Computed values

Calculations on SrCeGd11Cu3O24 (P-1, triclinic) with HSE06 hybrid DFT (remark: the magnetic order is undecided) yield a largest atomic moment of 6.87 μB, a magnetisation of 0.15 T and a lead of parallel spins over the best other order of -2 meV per magnetic atom.

Calculations on the (10-10) surface of Fe2P (P-62m) with r2SCAN meta-GGA yield a surface energy of 1.84 J/m².

Calculations on TiV2Tc2Co (P-3m1, trigonal) with r2SCAN meta-GGA yield a volume of 13.5 Å³ per atom.

Calculations on silicon(IV) oxide (I41/amd, tetragonal) with r2SCAN meta-GGA yield a bulk modulus of 52 GPa. Experimentally, SiO2 (amorphous, silica glass) has a bulk modulus of 37 GPa.

With r2SCAN meta-GGA, we obtain for ScAl(BO3)2 (R-3, rhombohedral) a bulk modulus of 200 GPa.

Calculations on PbBiAlTiO6 (R3m) with r2SCAN meta-GGA yield a density of 8.13 g/cm³, an energy above competing phases of 42 meV/atom and a cohesive energy of 5.43 eV/atom.

With HSE06 hybrid DFT, we obtain for SbB3S6 (R3) a computed least direct gap of 1.88 eV and a computed band gap with spin-orbit coupling of 1.60 eV.

With r2SCAN+rVV10, we obtain for Cs2Be17NiHf18SnTe17 (C2, monoclinic) a density of 7.07 g/cm³, an energy above competing phases of 51 meV/atom, a cohesive energy of 4.90 eV/atom and a states at Fermi level of 0.24 per eV per atom.

With r2SCAN+U, we obtain for CuGa3O6 (Cm, monoclinic) a shear modulus of 77 GPa and a Young's modulus of 201 GPa.

With HSE06 hybrid DFT, we obtain for Li2SiSe3 (Cmc21, orthorhombic) a computed band gap of 3.22 eV.

With r2SCAN+rVV10, we obtain for the (10-1) surface plane of MoZn3In8Sn4Sb15Se (Cm, monoclinic) a surface energy of 0.56 J/m².

Calculations on a H interstitial defect (H_i) in lead monoselenide (Cmcm, orthorhombic) with the study of a defect (r2SCAN+rVV10, against HSE06's band edges) yield a defect's formation energy in mid-gap, under the growth that favours it of 1.43 eV.

With r2SCAN+D4, we obtain for Bi2OSe2 (P4/nmm, tetragonal) a shear modulus of 24 GPa and a Young's modulus of 63 GPa.

Calculations on LaFe2Si2C (I4/mmm, tetragonal) with DFT (PBEsol) yield a formation energy of -0.39 eV per atom.

Calculations on the (1-11) surface plane of Li16Zn8Al16Se37S2 (P1, triclinic) with r2SCAN meta-GGA yield a surface energy of 0.57 J/m².

With r2SCAN meta-GGA, we obtain for a neutral S vacancy in CsY2AsS2 (P-3m1) a change of the net moment by a vacancy of 1.04 μB.

With r2SCAN meta-GGA, we obtain for spinel zinc chromite a volume of 10.3 Å³ per atom. Measurements on ZnCr2O4 (Fd-3m) find a volume of 10.32 Å³/atom (298 K, diffraction).

With DFT (PBEsol), we obtain for the (102) surface of Ba2Sc2O5 (P4/mmm) a surface energy of 0.59 J/m².

With HSE06 hybrid DFT, we obtain for SrMg2As2 (Pnma) a computed band gap of 2.07 eV.

Calculations on kagome CsTi3Bi5 with r2SCAN+rVV10 yield a density of 8.07 g/cm³, an energy above competing phases of -46 meV/atom, a cohesive energy of 3.53 eV/atom and a states at Fermi level of 0.51 per eV per atom.

Calculations on Zr6CO (R32, rhombohedral) with r2SCAN meta-GGA yield a formation energy of -0.99 eV per atom.

Calculations on the (10-12) surface of Ti3N (P63/mmc) with r2SCAN meta-GGA yield a surface energy of 2.22 J/m².

Calculations on CaNi2O3(O2) (Pmmn, orthorhombic) with r2SCAN+U yield a density of 3.84 g/cm³ and an energy above competing phases of 124 meV/atom.

With DFT-LDA, we obtain for Mg2AlNbO6 (R3, rhombohedral) a formation energy of -3.13 eV per atom.